{"compound": "SnGe7SSe7", "space_group": "Pm", "system": "+0.75% uniaxial strain along [001]", "method": "optB88-vdW", "calculated E_g [eV]": 0.74}
{"compound": "PtPdNi2", "space_group": "C2/m", "system": "uniaxially strained by +2% along [100]", "method": "SevenNet-l3i5 (machine-learned potential)", "total energy per atom referenced to zero strain [meV atom⁻¹]": 3.522, "tension-positive uniaxial stress [GPa]": 4.125}
{"compound": "orthorhombic tridymite (SiO2)", "space_group": "C222_1", "measured": "volume = 15.08 Å³/atom (diffraction)", "method": "revPBE", "cell volume per atom [Å3/atom]": 16.2}
{"compound": "MnZnS2", "space_group": "Cm", "system": "-1% biaxial strain in the (010) plane", "method": "PET-OMat-S (machine-learned potential)", "total energy per atom referenced to zero strain [meV atom⁻¹]": 1.372, "average in-plane normal stress (+ tensile, − compressive) [GPa]": -1.060}